DFT results

Q: What does DFT-LDA give for Ag₅LiF₆ (space group #164)?
A: The electronic density of states near the Fermi level (within about 0.4 eV) is 0.101 states/eV per atom.

Q: What does PET-OMat-S (machine-learned potential) give for ordered ZnS₀.₅Se₀.₅ (space group #160)?
A: The average volume per atom is 21.9 Å³/atom.

Q: What does GGA-PBE give for cubic BaZrO₃ (space group #221) (at a pressure of 9 GPa)?
A: The average volume per atom is 14.4 Å³/atom.
Experiment gives BaZrO3 (Pm-3m) at ambient pressure a volume of 14.73 Å³/atom (diffraction).

Task: estimate the DFT-LDA result for FeCoB₂ (space group #119) (-1.5% (001) biaxial strain).
Answer: theoretical E_g 0.00 eV

Q: What does r2SCAN meta-GGA give for Pb₃ZrNb₂O₉ (space group #99) (remark: doubtful: it includes the strain energy of another functional's geometry)?
A: The E_form is -2.34 eV atom⁻¹.

Task: estimate the PET-OMAD-S (machine-learned potential) result for Hf₂TiNb₃N₆ (space group #156).
Answer: average volume per atom 10.6 Å³/atom

Task: estimate the r2SCAN meta-GGA result for Sr₄Mn₆SO₁₆ (space group #42).
Answer: largest local spin magnetic moment μ_spin 3.530 μ_B

Task: estimate the r2SCAN meta-GGA result for Au₂InSb (space group #11).
Answer: theoretical E_g 0.00 eV

Q: What does GLLB-SC give for BaSnHf2O6 (space group P4/mmm) (at 10 GPa) (remark: doubtful)?
A: The m_h* (harmonic average over directions) is 1.004 mₑ.

Task: estimate the DFT-LDA result for NaMnAs (space group #129) (-1.2% (110) biaxial strain).
Answer: average volume per atom 17.9 Å³/atom
When unstrained NaMnAs (P4/nmm) is measured, the volume is 20.87 Å³/atom (diffraction).

Task: estimate the GGA-PBEsol result for KLuF₄ (space group #166).
Answer: ρ 5.398 g/cm³, unit cell dimension c 20.69 angstrom and ⟨d⟩ from the K site to its 6 NNs 2.617 angstrom
In experiments on KLuF4 (phase not stated), the density is 5.2 g/cm³.

Q: What does GGA-PBEsol give for LiBiV₂O₇ (space group #5) (uniaxial strain ε = -0.8% along [001])?
A: The theoretical E_g is 2.38 eV.

Q: What does DFT-LDA give for GeSiCSn (space group #8) (-3% (001) biaxial strain)?
A: The electronic density of states near the Fermi level (within about 0.2 eV) is 0.075 states/eV per atom, the E(ε) − E(0) is 19.59 meV per atom and the mean in-plane normal stress in the tension-positive convention is -5.882 GPa.

Q: What does GGA-PBEsol give for Mg₂CrMoO₈ (space group #38)?
A: The average volume per atom is 12.6 Å³/atom.

Q: What does GGA-PBE give for ordered Hf₀.₅Zr₀.₅Si (space group #65) (using the HfTiSi₂ cell parameters)?
A: The average distance from each atom to its closest neighbor is 2.672 angstrom and the ⟨d⟩ from the Zr site to its 12 NNs is 2.863 angstrom.

Q: What does r2SCAN meta-GGA give for NbVO₄ (space group #65) (uniaxial strain ε = +2.25% along [001])?
A: The electronic density of states near the Fermi level (within about 0.2 eV) is 0.225 states/eV per atom, the spin polarization near the Fermi level is 92.16 %, the largest local spin magnetic moment μ_spin is 1.795 μ_B, the E(ε) − E(0) is 0.008 meV per atom and the uniaxial tensile stress (negative in compression) is 0.552 GPa.

Q: What does Stillinger-Weber (force field) give for ordered HgS₀.₅Se₀.₅ (space group #115) (under uniaxial strain of +1% in the [001] direction, other dimensions fixed)?
A: The min. optical phonon freq. at Γ (imag. as negative) is 69.78 cm-1.

Task: estimate the r2SCAN meta-GGA result for NbPbS₂ (space group #194).
Answer: electronic density of states near the Fermi level (within about 0.2 eV) 0.323 states/eV per atom

Q: What does GGA-PBEsol give for InAlS₃ (space group #194) (uniaxial strain ε = -1% along [11-20])?
A: The E(ε) − E(0) is 0.422 meV per atom and the uniaxial tensile stress (negative in compression) is -0.647 GPa.

Task: estimate the PW91 result for HfNiSi (space group F-43m) (-2.25% biaxial strain in the (001) plane, other dimensions held).
Answer: min. optical phonon freq. at Γ (imag. as negative) 256.5 cm-1

Task: estimate the GGA-PBE result for PdNiSi₂ (space group #11) (ε_biax = +2% in the (001) plane, all other strains zero).
Answer: electronic density of states near the Fermi level (within about 0.2 eV) 0.330 states/eV per atom, E(ε) − E(0) 11.60 meV per atom and mean in-plane normal stress in the tension-positive convention 6.459 GPa

Q: What does GGA-PBE give for SiCO₄ (space group #20) (at a pressure of 10 GPa)?
A: The theoretical E_g (direct) is 6.798 eV.

Q: What does GGA-PBEsol give for Ta2NbMoC3 (space group R3m) (at 10 GPa)?
A: The a-axis length is 3.075 angstrom, the unit cell dimension c is 29.49 angstrom, the ρ is 12.11 g/cm³, the average distance from each atom to its closest neighbor is 2.141 angstrom and the ⟨d⟩ from the Mo site to its 3 NNs is 2.068 angstrom.

Q: What does GGA-PBE give for ordered RuGe₀.₇₅Si₀.₂₅ (space group #146) (-1.5% (0001) biaxial strain)?
A: The average volume per atom is 14.0 Å³/atom.